DFT results

Within PBE+rVV10L, WTiSi4 (Amm2, orthorhombic) (remark: doubtful: it includes the strain energy of another functional's geometry) is found to have a ΔHf of -0.25 eV atom⁻¹. Zn3Cd2S4Se (R3m, rhombohedral) was studied in DFT-PBEsol, where its hole effective mass mh* harmonically averaged over directions equals 0.298 m0. Within PW91, BiP3Se2Te4 (Imm2, orthorhombic) is found to have a DOS within ~0.2 eV of EF of 0.505 states/eV per atom. Within DFT-PBE, RuPt3Ti4Si8 (Pm, monoclinic) is found to have a DOS within ~0.4 eV of EF of 0.621 states/eV per atom. Within B3PW91, SiGe (Imm2, orthorhombic) (+2% biaxial strain in (001), no Poisson relaxation) is found to have a theoretical Eg of 1.04 eV. Measurements on Si0.5Ge0.5 (alloy, amorphous) find an optical gap of 1.45 eV (film, hydrogenated a-Si,Ge:H, about 50 at.% Ge, glow discharge, Tauc plot). Cu4AgCo (R-3m, rhombohedral) was studied in MACE-MPA-0 (machine-learned potential) (remark: doubtful: it relaxed to a cell whose proportions differ from the given one's by over 8%), where its elastic stiffness constant C11 equals 51.34 GPa, its elastic stiffness constant C12 equals 88.15 GPa, its elastic stiffness constant C13 equals 80.17 GPa, its elastic stiffness constant C33 equals 112.8 GPa and its elastic stiffness constant C44 equals 50.98 GPa. Within rev-vdW-DF2, W2MoSi6 (C222) (-1% biaxial strain in the (001) plane) is found to have a volume of 13.4 A^3/atom. WMo2 (Fmmm) (+1% uniaxial strain along [010]) was studied in EAM (force field), where its volume equals 15.8 A^3/atom. Within DFT-r2SCAN, Fe3Nb (Fm-3m, cubic) (same cell size and shape as NbW3) (remark: without LO-TO splitting) is found to have a highest-frequency Γ mode without LO–TO splitting of 179 1/cm. Within TPSS, Au3Mn (Cmmm, orthorhombic) (remark: not the ground state) is found to have a magnetic moment of 1.08 μ_B/atom. Al2Ga4P5As (Cm, monoclinic) (biaxially strained by +1% in the (001) plane) was studied in PET-MAD-S 1.6 (machine-learned potential), where its volume equals 21.0 A^3/atom. A sheet of Ti2SSe3 (+1.5% uniaxial strain in its plane, at right angles to a shortest lattice vector) was studied in PET-OMAD-S (machine-learned potential), where its energy relative to the unstrained structure equals 1.350 meV per atom and its 2D uniaxial stress σ (positive in tension) equals 0.843 N/m. TiMg2SiO6 (R3, rhombohedral) (biaxially strained by +0.8% in the (10-10) plane) was studied in DFT (LDA), where its electron effective mass m* equals 2.03 m0. Within DFT-PBEsol, rhombohedral BaTiO3 (R3m) (-3% biaxial strain in the (0001) plane) (remark: doubtful: the result may have an error that comes from the set-up or the analysis) is found to have a hole effective mass mh* harmonically averaged over directions of 1.112 m0. Within revTPSS, chalcopyrite MgSiP2 (remark: doubtful: it includes the strain energy of another functional's geometry) is found to have a ΔHf of -0.46 eV atom⁻¹. Al2BiLaO6 (R3, rhombohedral) was studied in DFT-r2SCAN, where its hole effective mass mh* harmonically averaged over directions equals 2.485 m0. Zn4STe2Se (Pmm2) was studied in Stillinger-Weber (force field), where its volume equals 24.9 A^3/atom. BiSb3Se2Te4 (Imm2, orthorhombic) (under 0.5 GPa pressure) was studied in DFT-PBEsol, where its DOS within ~0.2 eV of EF equals 0.594 states/eV per atom. MoWS4 (P-6m2, hexagonal) (biaxially strained by -1% in the (0001) plane) was studied in DFT-HSE06, where its theoretical Eg equals 1.38 eV. Measurements on unstrained MoWS4 (alloy, P63/mmc) find a band gap of 1.4 eV (photoluminescence at ambient conditions). AlInPAs (P-4m2, tetragonal) was studied in DFT-PBE, where its ρ equals 4.135 g/cc, its mean distance to the closest neighbouring atom equals 2.496 Å, its lattice parameter a equals 4.123 Å, its c-axis lattice parameter equals 11.70 Å and its average distance from the Al site to its 4 nearest neighbors equals 2.460 Å. Within DFT-PBE, Ba2Mn2Sb3Bi (I4mm, tetragonal) (biaxially strained by +1.5% in the (001) plane) is found to have a (001) out-of-plane strain of -1.308 %. Within DFT (LDA), a sheet of W3S4Se2 (+1.2% biaxial strain in its plane) is found to have a theoretical Eg of 1.43 eV. BiTl2Na (Fm-3m, cubic) was studied in DFT-PBE (remark: doubtful: differences from other cells or methods may come from unequal k-meshes, smearings or other settings), where its frequency of the lowest Γ-point optical mode (negative values denote imaginary frequencies) equals 59.16 1/cm. Within DFT-PBE, Sn2Zn3Ag3 (Pmm2, orthorhombic) is found to have a volume of 19.5 A^3/atom. Within DFT-r2SCAN, cubic perovskite KMnF3 (Pm-3m) is found to have a maximum local spin moment of 4.580 Bohr magnetons. Experimentally, it has an ordered moment of 5 μB (perovskite, for Mn). Pd7Li (Fm-3m, cubic) was studied in DFT (LDA), where its compression modulus equals 198 GPa. Within DFT-r2SCAN, Ti6AlSiC4 (P-6m2) is found to have a lattice parameter a of 3.069 Å, a c-axis lattice parameter of 18.14 Å, a ρ of 4.380 g/cc, a mean distance to the closest neighbouring atom of 2.216 Å, a shortest center-to-vertex distance in the Si coordination polyhedron of 2.700 Å and a longest Si bond length in the first coordination shell of 2.700 Å. Experiment gives Ti3Si0.5Al0.5C2 (alloy, P63/mmc) a density of 4.35 g/cm³ (polycrystal, 298 K). A two-dimensional structure of TiNBr was studied in DFT-r2SCAN, where its valence band maximum below the vacuum level equals 6.64 eV. Within GW (G0W0@PBE), rock-salt NaF is found to have a theoretical minimum direct energy gap of 10.64 eV. Experimentally, it has a band gap of 11.6 eV (NaCl structure). AlGa2P2As (P3m1, trigonal) was studied in LAK, where its hole effective mass mh* harmonically averaged over directions equals 0.245 m0. Within DFT-PBE, calcite-type CoCO3 (uniaxial strain ε = +1.5% along [0001]) is found to have a lattice parameter a of 4.671 Å, a c-axis lattice parameter of 15.29 Å, a ρ of 4.103 g/cc, a mean distance to the closest neighbouring atom of 1.462 Å, a shortest center-to-vertex distance in the C coordination polyhedron of 1.296 Å and a longest C bond length in the first coordination shell of 1.296 Å. In the lab, unstrained CoCO3 (R-3c) shows a = 4.658, c = 14.958 Å (diffraction) and a density of 4.13 g/cm³ (288 to 298 K). Within MACE-MPA-0 (machine-learned potential), cubic AlP (biaxially strained by -1.6% in the (111) plane) is found to have a volume of 20.2 A^3/atom.